DFT results

Formula; Space group; Theory; Volume per atom [Å³/atom]; experimental value
Pb2Ge7Si; Cm; MACE-MPA-0 (machine-learned potential); 26.1; -
alpha-AlF3; -; PBEsol; 11.0; volume 10.92 Å³/atom (diffraction)
SbSe5; P2/m; r2SCAN+SOC; 25.5; -
MgLiAgTiSe4; I-4; vdW-DF; 27.6; -